Simulation summary

Compound; Space group; Case; observed; Functional; Result
rhombohedral Ge3Si3N8; R3; +0.75% (0001) biaxial strain; -; DFT-PBE; "lattice constant a 9.511 Å; lattice constant c 5.777 Å; density 4.559 g/cm³; mean distance to the nearest neighbour 1.781 Å; shortest distance from Ge to its first shell of neighbours 1.832 Å; longest distance from Ge to its first shell of neighbours 1.880 Å"
Hf4Ti4Si5; Cmmm; +3% biaxial strain in the (001) plane; -; DFT-PBE; "lattice constant a 8.337 Å; lattice constant b 9.036 Å; lattice constant c 6.548 Å; density 7.040 g/cm³; mean distance to the nearest neighbour 2.646 Å; shortest distance from Hf to its first shell of neighbours 2.689 Å"
orthorhombic indium aluminum nitride (In2AlN3); Imm2; -; -; DFT-PBEsol; "lattice constant a 3.359 Å; lattice constant b 10.16 Å; lattice constant c 4.787 Å; density 6.072 g/cm³; mean distance to the nearest neighbour 1.981 Å; shortest distance from Al to its first shell of neighbours 1.886 Å"
CuAl3; P4/mmm; -; -; DFT-PBE; "lattice constant a 2.797 Å; lattice constant c 7.718 Å; density 3.972 g/cm³; mean distance to the nearest neighbour 2.664 Å"
Co2Pt5NiSi8; Cm; -1% uniaxial strain along [100]; -; DFT-PBEsol; "lattice constant a 11.62 Å; lattice constant b 6.959 Å; lattice constant c 5.356 Å; density 10.55 g/cm³; mean distance to the nearest neighbour 2.315 Å; shortest distance from Ni to its first shell of neighbours 2.324 Å"
hexagonal palladium germanide (Pd2Ge); P63/mmc; at 6 GPa; Pd2Ge (Fe2P type, P-62m) at ambient pressure: density = 10.69 g/cm³ (X-ray density); DFT-PBEsol; "lattice constant a 4.231 Å; lattice constant c 5.483 Å; density 11.15 g/cm³; mean distance to the nearest neighbour 2.542 Å; mean distance from the Pd site to its first shell of neighbours 2.749 Å"
trigonal Mn2AsBr; P3m1; at 4 GPa; -; rVV10; "lattice constant a 3.756 Å; lattice constant c 6.662 Å; density 5.399 g/cm³; mean distance to the nearest neighbour 2.474 Å"
tetragonal barium strontium hafnium oxide (BaSrHf2O6); P4/mmm; ε_[001] = +1%, uniaxial; -; DFT (r2SCAN); "lattice constant a 4.127 Å; lattice constant c 8.351 Å; density 7.916 g/cm³; mean distance to the nearest neighbour 2.236 Å; shortest distance from Hf to its first shell of neighbours 2.058 Å; longest distance from Hf to its first shell of neighbours 2.117 Å"
Zn2SSe; P-4m2; +2.25% biaxial strain in the (001) plane; -; DFT (r2SCAN); "lattice constant a 3.992 Å; lattice constant c 5.383 Å; density 4.680 g/cm³; mean distance to the nearest neighbour 2.388 Å; shortest distance from Se to its first shell of neighbours 2.447 Å; longest distance from Se to its first shell of neighbours 2.447 Å"
rutile-type magnesium fluoride; -; -; a = 4.621, c = 3.052 Å (rutile), density = 3.127 g/cm³ (298 K); DFT-PBE; "lattice constant a 4.684 Å; lattice constant c 3.084 Å; density 3.058 g/cm³; mean distance to the nearest neighbour 2.010 Å"
monoclinic Ge4SSe7; C2; +1% (010) biaxial strain; -; DFT (r2SCAN); "lattice constant a 11.21 Å; lattice constant b 5.925 Å; lattice constant c 11.32 Å; density 4.305 g/cm³; mean distance to the nearest neighbour 2.341 Å; shortest distance from S to its first shell of neighbours 2.249 Å"
cubic intermetallic La12Co6Pb; Im-3; -; -; DFT-PBE; lattice constant a 10.20 Å
tetragonal tin silicide (SnSi2); I4/mmm; -2.25% (110) biaxial strain; -; DFT-PBEsol; "lattice constant a 3.309 Å; lattice constant c 9.940 Å; density 5.337 g/cm³; mean distance to the nearest neighbour 2.638 Å; shortest distance from Si to its first shell of neighbours 2.483 Å; longest distance from Si to its first shell of neighbours 2.549 Å"
orthorhombic titanium niobium silicide (TiNbSi4); F222; ε_[100] = +1.6%, uniaxial; -; DFT-PBEsol; "lattice constant a 4.853 Å; lattice constant b 8.236 Å; lattice constant c 8.555 Å; density 4.917 g/cm³; mean distance to the nearest neighbour 2.538 Å; shortest distance from Si to its first shell of neighbours 2.522 Å"
orthorhombic Ru2Cl3Br3; Amm2; ε_[100] = +2%, uniaxial; -; rev-vdW-DF2; "lattice constant a 5.834 Å; lattice constant b 10.75 Å; lattice constant c 6.220 Å; density 4.668 g/cm³; mean distance to the nearest neighbour 2.421 Å; shortest distance from Ru to its first shell of neighbours 2.378 Å"
VMoS2Se2; P3m1; -; -; PBE+D3(BJ); "lattice constant a 3.214 Å; lattice constant c 12.13 Å; density 5.645 g/cm³; mean distance to the nearest neighbour 2.415 Å; shortest distance from V to its first shell of neighbours 2.339 Å; longest distance from V to its first shell of neighbours 2.487 Å"
zinc-blende cobalt mononitride; -; ε_[111] = -3.6%, uniaxial; unstrained CoN (F-43m): a = 4.28 Å (powder, X-ray diffraction); DFT-PBE; "lattice constant a 4.238 Å; density 6.378 g/cm³; mean distance to the nearest neighbour 1.809 Å; shortest distance from Co to its first shell of neighbours 1.809 Å; longest distance from Co to its first shell of neighbours 1.844 Å; mean transverse strain 1.392 %"
Ruddlesden-Popper Fe2Sr3O6; -; +1.2% (110) biaxial strain; -; DFT-PBE; "lattice constant a 3.908 Å; lattice constant c 20.46 Å; density 5.003 g/cm³; mean distance to the nearest neighbour 2.125 Å; shortest distance from O to its first shell of neighbours 1.943 Å; longest distance from O to its first shell of neighbours 1.978 Å"
FeCo2Pd; P4mm; +2.4% biaxial strain in the (110) plane; -; DFT-PBE; "lattice constant a 2.628 Å; lattice constant c 7.290 Å; density 9.254 g/cm³; mean distance to the nearest neighbour 2.489 Å; shortest distance from Fe to its first shell of neighbours 2.515 Å; longest distance from Fe to its first shell of neighbours 2.752 Å"
SrGdMn2O6; Cmmm; -; -; PBE+U; "lattice constant a 7.684 Å; lattice constant b 7.912 Å; lattice constant c 7.667 Å"
tetragonal intermetallic Gd12Fe2In3; I4/mmm; -; -; PBE+U; "lattice constant a 9.698 Å; lattice constant c 10.32 Å"
δ-MoN; P63mc; +1% uniaxial strain along [0001]; "unstrained MoN (hexagonal): density = 9.18 g/cm³ (theoretical density); unstrained MoN (hexagonal, P63mc): a = 5.725, c = 5.608 Å (superstructure cell with doubled axes)"; DFT-PBE; "lattice constant a 5.721 Å; lattice constant c 5.723 Å; density 9.004 g/cm³; mean distance to the nearest neighbour 2.152 Å; shortest distance from Mo to its first shell of neighbours 2.136 Å; longest distance from Mo to its first shell of neighbours 2.235 Å"
C54 titanium disilicide; Fddd; ε_[010] = +0.75%, uniaxial; "TiSi2 (Fddd): a = 4.8, b = 8.27, c = 8.55 Å (quoted from Rosenkranz and Frommeyer, on the paper's own axes); unstrained TiSi2 (Fddd): density = 4.07 g/cm³"; DFT-PBEsol; "lattice constant a 4.759 Å; lattice constant b 8.245 Å; lattice constant c 8.496 Å; density 4.146 g/cm³; mean distance to the nearest neighbour 2.523 Å; shortest distance from Si to its first shell of neighbours 2.517 Å"
GdFeO3-type barium zirconium sulfide; -; +2% (100) biaxial strain; BaZrS3 (Pnma): a = 7.06, b = 9.981, c = 7.025 Å (on the paper's own axes); DFT (r2SCAN); "lattice constant a 8.589 Å; lattice constant b 3.978 Å; lattice constant c 14.73 Å; density 4.286 g/cm³; mean distance to the nearest neighbour 2.670 Å; shortest distance from Ba to its first shell of neighbours 3.200 Å"
super-tetragonal bismuth ferrite; -; +1% (001) biaxial strain; unstrained BiFeO3 (R3c): density = 8.37 g/cm³; rev-vdW-DF2; "lattice constant a 3.752 Å; lattice constant c 4.686 Å; density 7.875 g/cm³; mean distance to the nearest neighbour 1.998 Å; shortest distance from Fe to its first shell of neighbours 1.850 Å; longest distance from Fe to its first shell of neighbours 1.979 Å"
rhombohedral zirconium vanadium carbide (Zr4VC5); R-3m; +0.75% (0001) biaxial strain; -; DFT-PBEsol; "lattice constant a 3.262 Å; lattice constant c 39.20 Å; density 6.565 g/cm³; mean distance to the nearest neighbour 2.279 Å; shortest distance from V to its first shell of neighbours 2.186 Å; longest distance from V to its first shell of neighbours 2.186 Å"
Ge2HfZrO6; R3m; at 6 GPa; -; DFT-PBE; "lattice constant a 5.784 Å; lattice constant c 14.29 Å; density 6.150 g/cm³; mean distance to the nearest neighbour 2.000 Å; mean distance from the Ge site to its 3 nearest neighbours 1.998 Å"
TlCl; Pm-3m; -; a = 3.84 Å, density = 7 g/cm³ (cubic, 293 K); DFT-PBEsol; "lattice constant a 3.767 Å; density 7.449 g/cm³; mean distance to the nearest neighbour 3.262 Å; shortest distance from Tl to another atom 3.262 Å"
tetragonal aluminum indium gallium arsenide (AlInGa2As4); P-4m2; ε_[110] = -1.5%, uniaxial; -; DFT-PBEsol; "lattice constant a 4.070 Å; lattice constant c 23.26 Å; density 5.008 g/cm³; mean distance to the nearest neighbour 2.484 Å; shortest distance from As to its first shell of neighbours 2.467 Å; longest distance from As to its first shell of neighbours 2.597 Å"
InAlN2; Cm; +1.6% biaxial strain in the (001) plane; -; DFT-PBEsol; "lattice constant a 12.37 Å; lattice constant b 3.357 Å; lattice constant c 7.822 Å; density 5.397 g/cm³; mean distance to the nearest neighbour 1.968 Å; shortest distance from Al to its first shell of neighbours 1.853 Å"
wurtzite LiF; P63mc; +2% biaxial strain in the (0001) plane; unstrained LiF (phase not stated): density = 2.64 g/cm³ (single crystal, 4 K); DFT-PBEsol; "lattice constant a 3.159 Å; lattice constant c 4.637 Å; density 2.149 g/cm³; mean distance to the nearest neighbour 1.875 Å; shortest distance from Li to its first shell of neighbours 1.875 Å; longest distance from Li to its first shell of neighbours 1.886 Å"
tetragonal cobalt nickel silicide (CoNiSi4); P4/mmm; -2% (001) biaxial strain; -; DFT-PBEsol; "lattice constant a 3.693 Å; lattice constant c 5.470 Å; density 5.119 g/cm³; mean distance to the nearest neighbour 2.288 Å; shortest distance from Co to its first shell of neighbours 2.283 Å; longest distance from Co to its first shell of neighbours 2.283 Å"